Calculated properties

In experiments on AuMg (Pm-3m), the volume is 17.31 Å³/atom (diffraction). CsCl-type AuMg was studied in MS2, where its volume equals 17.3 Å³ per atom.

In experiments on SiC (α, P63mc), the shear modulus is 191 GPa (polycrystal, dynamic resonance) and the Young's modulus is 490 GPa (single crystal, whisker, tensile modulus along whisker axis). Within DFT (LDA), 2H-SiC in P6₃mc is found to have a shear modulus (Hill average) of 198.3 GPa, a Young's modulus (Hill average) of 461.9 GPa, an elastic constant C11 of 531.1 GPa, an elastic constant C12 of 108.7 GPa and an elastic constant C13 of 52.09 GPa.

Within MACE-MPA-0 (machine-learned potential), HgZnSSe in P3m1 is found to have a volume of 25.3 Å³ per atom.

cubic BaCl₂ in Fm-3m was studied in HSE06@PBE, where its theoretical band gap equals 6.86 eV.

Within PBE+D3(BJ), CdI2-type HfS₂ (+1.6% biaxial strain parallel to (0001), zero out-of-plane strain) is found to have a mean distance to the nearest neighbour of 2.549 Å, a shortest distance from Hf to its first shell of neighbours of 2.549 Å and a longest distance from Hf to its first shell of neighbours of 2.549 Å.

As measured, WO3 (P21/c) has a smallest direct gap of 3.5 eV (direct optical gap, photoelectrochemical). Within DFT-PBEsol, WO₃ in Pm-3m is found to have a theoretical smallest direct gap of 1.575 eV.

BiTe in P-3m1 (-1.5% equibiaxial strain in (0001)) was studied in GFN1-xTB (tight binding), where its energy relative to the unstrained cell equals 2.200 meV/atom and its mean in-plane stress, positive in tension equals -0.731 GPa.

Pb₂TiSnO₆ in P4mm was studied in rVV10, where its volume equals 14.5 Å³ per atom.

Within DFT-PBEsol, GeSi2N4 in Pm is found to have a lattice constant a of 7.760 Å, a lattice constant b of 2.968 Å, a lattice constant c of 7.769 Å, a density of 3.953 g/cm³, a mean distance to the nearest neighbour of 1.755 Å and a β of the conventional cell of 119.8 °.

CdZnGeO₄ in Imma (in the unit cell of CdZnSnO₄) was studied in DFT-PBE, where its theoretical band gap equals 0.38 eV.

Within revTPSS, AlTaO₄ in Cmc2₁ is found to have a theoretical smallest direct gap of 3.349 eV.

MgAgCu in Imma was studied in DFT (LDA), where its energy of formation equals -0.11 eV per atom.

RbLi6BiO6 in R-3m (on the lattice of KLi6BiO6) was studied in mBJ (remark: doubtful), where its hole mass (harmonic mean over directions) equals 1.587 m_e.

Within DFT-PBEsol, PbSnSeTe in P4/mmm (+2% strain applied along the [110] axis) is found to have a lattice constant a of 4.449 Å, a lattice constant c of 6.193 Å, a density of 7.215 g/cm³, a mean distance to the nearest neighbour of 3.096 Å, a shortest distance from Pb to its first shell of neighbours of 3.096 Å and a longest distance from Pb to its first shell of neighbours of 3.178 Å.

Measurements on ErTaO4 (P2/c) find a volume of 12.17 Å³/atom (diffraction). ErTaO₄ in I-4m2 was studied in MACE-MPA-0 (machine-learned potential), where its volume equals 14.8 Å³ per atom.

MgCdZn₄O₆ in P2/m (-0.8% equibiaxial strain in (001)) was studied in DFT-PBE, where its theoretical band gap equals 0.73 eV.

Within PET-OMat-S+D3(BJ) (machine-learned potential), InGa₅As₃Bi₃ in P3m1 is found to have an elastic constant C44 of 19.79 GPa.

An atomically thin sheet of In₂SeS was studied in DFT-PBE, where its hole mass (harmonic mean over directions) equals 4.653 m_e.

Within LAK, Ag₃In in P-3m1 (-1.2% equibiaxial strain in (0001)) (remark: doubtful) is found to have a mean Fermi velocity of 12.23 10⁵ m/s.

Pt2GeSi in P4/mmm (on the lattice of Ru2GeSi) was studied in SevenNet-l3i5 (machine-learned potential) (remark: without LO-TO splitting), where its top optical phonon equals 253 cm⁻¹.

Within PET-OMAD-S (machine-learned potential), ScInBN₃ in P-3m1 is found to have an energy of formation of -0.13 eV per atom.

SbNbSe₄ in Cmmm was studied in DFT-PBEsol, where its energy of formation equals -0.30 eV per atom.

YGaN₂ in P3m1 was studied in DFT-PBE, where its lowest optical phonon at the zone centre (negative if imaginary) equals 118.3 cm⁻¹.

Na₂LiClBr₂ in P3m1 (-1% equibiaxial strain in (0001)) was studied in GW (G0W0 from LDA), where its theoretical band gap equals 6.58 eV.